Calculated properties

Task: estimate the OFR2 result for TiCu2 [P4/nmm].
Answer: average volume per atom 13.1 Å^3/atom

Q: What does PET-MAD-S 1.6 (machine-learned potential) give for CaYC4 [Cmmm] (+1% uniaxial strain along [001]) (remark: without LO-TO splitting)?
A: The ω_max(Γ) is 1837 1/cm.

Q: What does PBEsol give for In2BP3 [I-4m2] (+1.5% uniaxial strain along [001]) (remark: without LO-TO splitting)?
A: The ω_max(Γ) is 603 1/cm.

Q: What does r2SCAN give for SiGe [Imm2]?
A: The unit-cell edge length a is 3.919 Å, the b lattice parameter is 6.778 Å, the c-axis length is 6.785 Å, the theoretical density is 3.712 g cm⁻³, the average nearest-neighbor distance is 2.378 Å and the minimum first-shell coordination distance d_min of Ge is 2.388 Å.

Q: What does PET-OMat-S (machine-learned potential) give for Ta5NbCN2 [P3m1] (remark: without LO-TO splitting)?
A: The ω_max(Γ) is 623 1/cm.

Task: estimate the PBEsol result for lithium tetraselenophosphate (Li3PSe4) [P-43m].
Answer: K0 9 GPa

Q: What does PBEsol give for stannite Cu2HgSnSe4 [I-42m]?
A: The average volume per atom is 24.1 Å^3/atom.
In experiments on it, the volume is 24.25 Å³/atom (diffraction).

Task: estimate the PET-OMAD-S+D3(BJ) (machine-learned potential) result for InGa2Al3As6 [P3m1] (+1.5% biaxial strain in the (0001) plane) (remark: without LO-TO splitting).
Answer: ω_max(Γ) 368 1/cm